formula & symmetry & case & observed & theory & result \\
\hline
Ga6CdLiCa2 & P-4m2 & (2+2) SL & - & r2SCAN & V/N 20 Å³ per atom \\
LiAu2 & Fd-3m & - & - & MS0 & average DOS within approximately ±0.4 eV of the Fermi level 0.243 states/eV per atom \\
NbSeS & P3m1 & (3+3) SL & - & rVV10 & V/N 21 Å³ per atom \\
InYO3 & P63/mmc & - & InYO3 (P63cm): band gap = 3.8 eV (powder, diffuse reflectance edge) & evGW0@PBEsol & calculated band-gap energy 3.6 eV \\